Calculations on Mg2Cd2S3Te (R3m) with PBEsol yield an a of 4.188 Å, a unit-cell parameter c of 41.26 Å, a crystal density of 3.953 g/cm3 and an average nearest-neighbour interatomic distance of 2.524 Å.

With r²SCAN, we obtain for As2 Ga1 In3 Sb2 (No. 38) (+2% isotropic strain within the (010) plane) an a of 4.482 Å, a b-axis lattice constant of 8.723 Å, a unit-cell parameter c of 12.73 Å, a crystal density of 5.389 g/cm3, an average nearest-neighbour interatomic distance of 2.657 Å and a distance from indium to the closest atom in its first coordination shell of 2.659 Å.

Calculations on As2 Cs1 O7 V1 (No. 5) (+3% isotropic strain within the (010) plane) with r²SCAN yield an a of 7.818 Å, a b-axis lattice constant of 8.383 Å, a unit-cell parameter c of 6.492 Å, a crystal density of 3.479 g/cm3, an average nearest-neighbour interatomic distance of 1.851 Å and a distance from vanadium to the closest atom in its first coordination shell of 2.000 Å.

Measurements on Mn3Ga (D0_3, Fm-3m) find a = 5.91 Å (cubic, out-of-plane parameter, film on V (001)). Measurements on Mn3Ga (tetragonal, I4/mmm) at ambient pressure find a density of 7184 kg/m³ (300 K, from X-ray cell). Calculations on cubic Mn3Ga (Fm-3m) (at 1.5 GPa) with PBEsol yield an a of 5.709 Å, a crystal density of 8.373 g/cm3, an average nearest-neighbour interatomic distance of 2.472 Å, a distance from gallium to the closest atom in its first coordination shell of 2.472 Å, a d_max from Ga to its first coordination shell of 2.472 Å and a ΔV/V0 of -0.825 %.

When CuScO2 (R-3m) is measured, a = 3.216, c = 17.089 Å (3-layer polytype, diffraction). Calculations on 3R-CuScO2 with HSE06 yield an a of 3.223 Å, a unit-cell parameter c of 17.05 Å, a crystal density of 4.563 g/cm3 and an average nearest-neighbour interatomic distance of 1.903 Å.

With HSE06+D3, we obtain for Ga1 In3 S1 Se2 Te1 (No. 10) an a of 6.901 Å, a b-axis lattice constant of 3.979 Å, a unit-cell parameter c of 17.21 Å, a crystal density of 5.143 g/cm3, an average nearest-neighbour interatomic distance of 2.569 Å and an angle between the a and c axes of the conventional cell of 90.35 °.

Experiment gives unstrained Mg1 Na1 Sb1 (P4/nmm) a = 4.653, c = 7.64 Å (diffraction). With PBEsol, we obtain for Mg1 Na1 Sb1 (No. 129) (+1% uniaxial deformation along [110]) an a of 4.623 Å, a unit-cell parameter c of 7.611 Å, a crystal density of 3.452 g/cm3, an average nearest-neighbour interatomic distance of 2.980 Å, a distance from sodium to the closest atom in its first coordination shell of 3.162 Å and a d_max from Na to its first coordination shell of 3.949 Å.

Calculations on Sn5Pb2Si3 (Imm2) (-0.5% biaxial strain in the (001) plane) with r²SCAN yield an a of 4.338 Å, a b-axis lattice constant of 4.426 Å, a unit-cell parameter c of 32.38 Å, a crystal density of 5.834 g/cm3, an average nearest-neighbour interatomic distance of 2.684 Å and a distance from tin to the closest atom in its first coordination shell of 2.626 Å.

With r²SCAN, we obtain for F6 Pd1 Zr1 (No. 148) (under 6 GPa pressure) an a of 4.913 Å, a crystal density of 5.054 g/cm3, an average nearest-neighbour interatomic distance of 2.023 Å, a distance from zirconium to the closest atom in its first coordination shell of 2.008 Å, a d_max from Zr to its first coordination shell of 2.008 Å and a ΔV/V0 of -14.89 %.

With PBEsol, we obtain for Mn3 Ta1 Zr2 (No. 123) (-0.8% uniaxial deformation along [001]) an a of 3.103 Å, a unit-cell parameter c of 9.276 Å, a crystal density of 9.823 g/cm3, an average nearest-neighbour interatomic distance of 2.661 Å, a distance from zirconium to the closest atom in its first coordination shell of 2.695 Å and a d_max from Zr to its first coordination shell of 2.731 Å.

Calculations on B2 C2 La3 N2 (No. 12) with r²SCAN yield an a of 13.03 Å, a b-axis lattice constant of 3.806 Å, a unit-cell parameter c of 6.680 Å, a crystal density of 5.691 g/cm3, an average nearest-neighbour interatomic distance of 1.802 Å and an angle between the a and c axes of the conventional cell of 120.2 °.

With r²SCAN, we obtain for Ga3 Rh4 Zr1 (No. 166) (+1% isotropic strain within the (0001) plane) an a of 4.402 Å, a unit-cell parameter c of 21.05 Å, a crystal density of 10.04 g/cm3, an average nearest-neighbour interatomic distance of 2.569 Å, a distance from zirconium to the closest atom in its first coordination shell of 2.705 Å and a d_max from Zr to its first coordination shell of 3.068 Å.

Calculations on C4 Cl6 (No. 12) (under 6 GPa pressure) with HSE06+D3 yield an a of 7.378 Å, a b-axis lattice constant of 8.691 Å, a unit-cell parameter c of 5.566 Å, a crystal density of 2.492 g/cm3, an average nearest-neighbour interatomic distance of 1.581 Å and a distance from chlorine to the closest atom in its first coordination shell of 1.749 Å.

Calculations on Cd1 Se3 Sn2 (No. 139) with r²SCAN yield an a of 4.215 Å, a unit-cell parameter c of 17.62 Å, a crystal density of 6.224 g/cm3 and an average nearest-neighbour interatomic distance of 2.817 Å.

Calculations on Cd5 Se5 Sn1 Te1 (No. 10) (under 3 GPa pressure) with r²SCAN yield an a of 7.015 Å, a b-axis lattice constant of 4.068 Å, a unit-cell parameter c of 9.888 Å, a crystal density of 7.081 g/cm3, an average nearest-neighbour interatomic distance of 2.821 Å and a mean distance d_avg of the 6 nearest atoms from the Cd site of 2.860 Å.

Calculations on Ba3 Ge4 (No. 71) (under 1.5 GPa pressure) with r²SCAN yield an a of 4.237 Å, a b-axis lattice constant of 5.016 Å, a unit-cell parameter c of 19.41 Å, a crystal density of 5.654 g/cm3, an average nearest-neighbour interatomic distance of 2.925 Å and a distance from germanium to the closest atom in its first coordination shell of 2.544 Å.

With r²SCAN, we obtain for Ti4VGe3 (I4/mcm) (-1.2% uniaxial strain along [110]) an a of 9.868 Å, a unit-cell parameter c of 5.021 Å, a crystal density of 6.255 g/cm3, an average nearest-neighbour interatomic distance of 2.574 Å, a distance from germanium to the closest atom in its first coordination shell of 2.510 Å and a d_max from Ge to its first coordination shell of 2.883 Å.

With r²SCAN, we obtain for S3 Sc5 Se1 Si1 (No. 8) (-1.2% isotropic strain within the (010) plane) an a of 11.76 Å, a b-axis lattice constant of 5.336 Å, a unit-cell parameter c of 8.310 Å, a crystal density of 3.851 g/cm3, an average nearest-neighbour interatomic distance of 2.587 Å and a distance from silicon to the closest atom in its first coordination shell of 2.564 Å.

In experiments on GdOCl (P4/nmm), a = 3.95, c = 6.672 Å (powder X-ray diffraction). With PBEsol, we obtain for matlockite-type GdOCl an a of 3.903 Å, a unit-cell parameter c of 6.642 Å, a crystal density of 6.851 g/cm3 and an average nearest-neighbour interatomic distance of 2.517 Å.

Calculations on Al1 In3 N5 Sc1 (No. 44) (+3% isotropic strain within the (001) plane) with HSE06 yield an a of 3.534 Å, a b-axis lattice constant of 3.532 Å, a unit-cell parameter c of 22.89 Å, a crystal density of 5.654 g/cm3, an average nearest-neighbour interatomic distance of 2.088 Å and a distance from nitrogen to the closest atom in its first coordination shell of 1.962 Å.

Calculations on Ge1 Ni3 Pd1 Ru2 Si2 (No. 40) (under 6 GPa pressure) with r²SCAN yield an a of 7.383 Å, a b-axis lattice constant of 10.02 Å, a unit-cell parameter c of 5.869 Å, a crystal density of 9.383 g/cm3, an average nearest-neighbour interatomic distance of 2.317 Å and a distance from palladium to the closest atom in its first coordination shell of 2.508 Å.

Calculations on BaCu2O3 (Cmmm) with PBEsol yield an a of 3.961 Å, a b-axis lattice constant of 11.53 Å, a unit-cell parameter c of 3.848 Å, a crystal density of 5.904 g/cm3 and an average nearest-neighbour interatomic distance of 2.023 Å.

With r²SCAN, we obtain for Ba2 Hf1 O6 Ta1 (No. 123) (-1% isotropic strain within the (110) plane) an a of 5.829 Å, a unit-cell parameter c of 4.089 Å, a crystal density of 8.727 g/cm3, an average nearest-neighbour interatomic distance of 2.205 Å, a distance from oxygen to the closest atom in its first coordination shell of 2.012 Å and a d_max from O to its first coordination shell of 2.105 Å.

With PBEsol, we obtain for Cr3 Hf2 N6 Nb1 (No. 156) (under 10 GPa pressure) an a of 3.045 Å, a unit-cell parameter c of 14.16 Å, a crystal density of 10.08 g/cm3, an average nearest-neighbour interatomic distance of 2.091 Å, a distance from niobium to the closest atom in its first coordination shell of 2.178 Å and a d_max from Nb to its first coordination shell of 2.183 Å.